Simulation summary

Within DFT-PBEsol, FeNiB (Fmmm) (+3% uniaxial strain along [001]) is found to have a magnetic moment of 0.53 μB per atom.
B4NPAs2 (Pmm2) (at 6 gigapascals) was studied in DFT-HSE06, where its computed band gap equals 0.00 eV.
Within DFT-PBE, ordered Ga0.625In0.375N (P3m1) is found to have a computed band gap of 0.31 eV.
Ge2BiSbTe5 (Cm) was studied in DFT-r2SCAN (remark: doubtful: the gap is so narrow that the bands may be crossed or inverted), where its computed band gap equals 0.05 eV.
Within HSEsol, CuMn2S4 (Fd-3m) (at 1.5 GPa) is found to have a magnetic moment of 1.00 μB per atom.
Within DFT-PBEsol, Ba2AlTaO6 (P4/mmm) (remark: doubtful) is found to have an electron effective mass of 0.41 electron masses.
Zn4MgO8 (F-43m) was studied in SCAN (remark: doubtful), where its density of states within about 0.4 eV of the Fermi level equals 1.222 states/eV per atom.
Within PW91, cadmium telluride ((001)-plane biaxial strain: -3%, cell clamped out of plane) is found to have an energy relative to the unstrained cell of 16.72 meV/atom and a mean in-plane stress, positive in tension of -2.585 GPa.
SiGe (R-3m) was studied in GFN1-xTB (tight binding), where its volume equals 23.0 Å³ per atom.
Within SevenNet-l3i5 (machine-learned potential), Bi2Pd3Se2 (R-3m) is found to have a shear modulus (Hill average) of 19.65 GPa, a Young's modulus (Hill average) of 53.83 GPa, an elastic constant C11 of 82.94 GPa, an elastic constant C12 of 50.19 GPa, an elastic constant C13 of 58.22 GPa and an elastic constant C33 of 146.7 GPa.
MoRe (P3m1) (at 16 GPa) was studied in TPSS, where its density of states within about 0.2 eV of the Fermi level equals 1.078 states/eV per atom and its mean Fermi velocity equals 3.879 10⁵ m/s.
Within PBEsol+D3(BJ), beta-InSe (P63/mmc) (+1.5% biaxial strain in the (0001) plane) is found to have a lowest optical phonon at the zone centre (negative if imaginary) of 21.78 cm⁻¹.
Within PET-OMat-S (machine-learned potential), CoFe3B4 (Pm) ((001) biaxial strain, ε = -2.25%) is found to have a volume of 7.7 Å³ per atom.
Within DFT (LDA), GeSi2N4 (Pm) ((100) biaxial strain, ε = -3.6%) is found to have a lattice constant a of 7.795 Å, a lattice constant b of 2.845 Å, a lattice constant c of 7.449 Å, a density of 4.212 g/cm³, a mean distance to the nearest neighbour of 1.718 Å and a shortest distance from Si to its first shell of neighbours of 1.692 Å.
Within DFT (LDA), Zr3Si3N8 (R3) is found to have a hole mass (harmonic mean over directions) of 1.761 m_e.
ordered Ta0.5Nb0.5B (Amm2) ([001], [100] shear strain component = +2.25%) was studied in DFT-PBEsol, where its mean distance to the nearest neighbour equals 2.119 Å, its shortest distance from Nb to its first shell of neighbours equals 2.381 Å and its longest distance from Nb to its first shell of neighbours equals 2.557 Å.
Within DFT-PBEsol, ordered In0.5Ga0.5Se (P4/mmm) ((001)-plane biaxial strain: +4.5%, cell clamped out of plane) is found to have a mean distance to the nearest neighbour of 2.831 Å, a shortest distance from Se to its first shell of neighbours of 2.831 Å and a longest distance from Se to its first shell of neighbours of 2.936 Å.
VScSe2Te2 (P-6m2) ((0001) biaxial strain, ε = +1%) was studied in PBE+D3(BJ), where its computed band gap equals 0.00 eV.
Within DFT-PBEsol, NbLaBa2O6 (C2/m) (remark: doubtful: the k-points may have missed a band edge, or a crossing of bands) is found to have a hole mass (harmonic mean over directions) of 3.240 m_e.
rocksalt titanium carbide (Fm-3m) was studied in DFT-r2SCAN, where its density of states within about 0.2 eV of the Fermi level equals 0.129 states/eV per atom, its shear modulus (Hill average) equals 194.1 GPa, its Young's modulus (Hill average) equals 467.3 GPa, its elastic constant C11 equals 531.5 GPa, its elastic constant C12 equals 128.3 GPa and its elastic constant C44 equals 189.3 GPa. Measurements on it find a shear modulus of 186 GPa (single crystal, 298 K, carbon-deficient, C/Ti 0.91), a Young's modulus of 470 GPa (fcc), a C11 of 500 GPa (NaCl structure), a C12 of 110 GPa (single crystal) and a C44 of 175 GPa (cubic, single crystal, 298 K).
ScCs3Cl6 (Fm-3m) was studied in DFT-r2SCAN (remark: doubtful), where its electron effective mass equals 2.20 electron masses.
Ti2LaKO6 (P4/mmm) was studied in DFT-PBEsol, where its density equals 5.208 g/cm³, its mean distance to the nearest neighbour equals 2.092 Å, its lattice constant a equals 3.887 Å, its lattice constant c equals 7.805 Å and its mean distance from the K site to its 12 nearest neighbours equals 2.832 Å.
Within DFT-HSE06, PdAs2 (C2/c) is found to have a computed smallest direct gap of 0.928 eV.
Within WC, a two-dimensional (2D) nanosheet of Sn3CdO4 (remark: doubtful) is found to have an ionization energy of 4.90 eV.
Within DFT-PBEsol, NbHf2Sc (Pmm2) ((001) biaxial strain, ε = -2%) is found to have a longest distance from Nb to its first shell of neighbours of 3.177 Å and a strain normal to the (001) plane of 2.000 %.
Within DFT (LDA), CuAg (P3m1) ((11-20) biaxial strain, ε = -0.75%) is found to have a volume of 13.6 Å³ per atom.
Within DFT (LDA), Hf3SnO8 (P3m1) ((0001) biaxial strain, ε = -0.8%) is found to have a strain normal to the (0001) plane of 1.104 %.
PbSi4C3Ge2 (P3m1) was studied in r2SCAN+rVV10 (remark: doubtful: it includes the strain energy of another functional's geometry), where its formation energy equals 0.14 eV per atom.
Within DFT-PBEsol, Co3Zr3Ge2Si (P-62m) is found to have a computed band gap of 0.00 eV.
Within DFT-PBE, chalcopyrite copper gallium diselenide (I-42d) ((001) biaxial strain, ε = +2%) is found to have a lattice constant a of 5.801 Å, a lattice constant c of 11.03 Å, a density of 5.212 g/cm³, a mean distance to the nearest neighbour of 2.463 Å, a shortest distance from Ga to its first shell of neighbours of 2.488 Å and a longest distance from Ga to its first shell of neighbours of 2.488 Å. As measured, unstrained CuGaSe2 (I-42d) has a = 5.618 Å. As measured, unstrained CuGaSe2 (chalcopyrite, I-42d) has a density of 5.57 g/cm³ (X-ray density, X-ray diffraction).
ordered CuSe0.25Te0.75 (P-6m2) was studied in PET-OMat-S (machine-learned potential) (remark: without LO-TO splitting), where its highest zone-center phonon equals 169 cm⁻¹.
Within HSE06@PBE, MoWS2Se2 (P-6m2) is found to have a computed band gap of 1.26 eV. Experimentally, MoWS2Se2 (alloy, P63/mmc) has an optical gap of 1.74 eV (nanostructure, UV-Vis absorbance).